Simulation summary

Compound; Symmetry; Functional; Remark; Heat of formation [eV per atom]; expt.
H-phase Ti₂AlN; -; PET-OMat-S (machine-learned potential); -; -1.20; -
W₃Mo; No. 131; GGA-PBEsol; -; 0.09; -
HgCdS2; P3m1; GGA-PBEsol; -; -0.40; -
LiCu₂Ge; No. 225; GGA-PBEsol; -; -0.20; -
half-Heusler HfNiSn; No. 216; vdW-DF-cx; -; -0.63; -
LiAlTe2; I-42d; PET-OMAD-S (machine-learned potential); -; -0.66; -
Ag₂Au; No. 166; MACE-MPA-0 (machine-learned potential); -; -0.03; -
ZrTa₂C₃; No. 164; r²SCAN; -; -0.88; -
MgZn3S4; I-42m; PET-MAD-S 1.6 (machine-learned potential); -; -1.18; -
Cs₂GeH₆; No. 225; SCAN; doubtful: it includes the strain energy of another functional's geometry; -0.13; -
LiIrIn₂; No. 225; LAK; doubtful: it includes the strain energy of another functional's geometry; -0.39; -
L12 PdPt₃; -; GGA-PBE; doubtful: it includes the strain energy of another functional's geometry; -0.02; -
GaAl₂P₂As; No. 119; PET-OMat-S+D3(BJ) (machine-learned potential); -; -0.46; -
HfMoN; No. 156; r²SCAN; -; -0.85; -
CsCl-type MgRh; -; MACE-MPA-0 (machine-learned potential); -; -0.47; -
HfRhCoAl; No. 99; MACE-MPA-0 (machine-learned potential); -; -0.73; -
TiWAl₂; No. 123; r²SCAN; -; -0.17; -
C15 ZrMo₂; -; PET-OMAD-S (machine-learned potential); -; -0.12; formation enthalpy = -17.4 kJ/mol (powder, high-temperature direct synthesis calorimetry)
In4SbAs3; P-43m; PET-OMAD-S (machine-learned potential); -; -0.15; -
MgCdTe₂; No. 8; PET-OMAD-S (machine-learned potential); -; -0.60; -
Ni3Ti2S2; R-3m; PET-OMat-S (machine-learned potential); -; -0.45; -
MgZnSe₂; No. 166; GGA-PBE; -; -0.80; -
α-NaN₃; -; r²SCAN; doubtful; -0.18; NaN3 (R-3m): formation enthalpy = 21.3 kJ/mol, or 0.0552 eV per atom (at 298 K)
ZrW₃Al₂C₂; No. 156; GGA-PBEsol; -; -0.23; -
AlP₂; No. 191; AM05; -; 0.28; -
TiS2; I41/amd; GGA-PBEsol; -; -1.19; TiS2 (hexagonal, P-3m1): formation enthalpy = -407.1 kJ/mol (298 K)
TiCuAl; No. 107; PET-OMat-S (machine-learned potential); -; -0.30; -
TiTaRu2; P4/mmm; r²SCAN; -; -0.61; -
Li₅Zr₂; No. 166; GGA-PBEsol; -; 0.39; -
LiPb₂Sn; No. 225; PET-OMat-S (machine-learned potential); -; -0.11; -
NbRu2; I4/mmm; PET-MAD-S 1.6 (machine-learned potential); -; -0.01; -
Ti₂PtAl; No. 156; r²SCAN; -; -0.48; -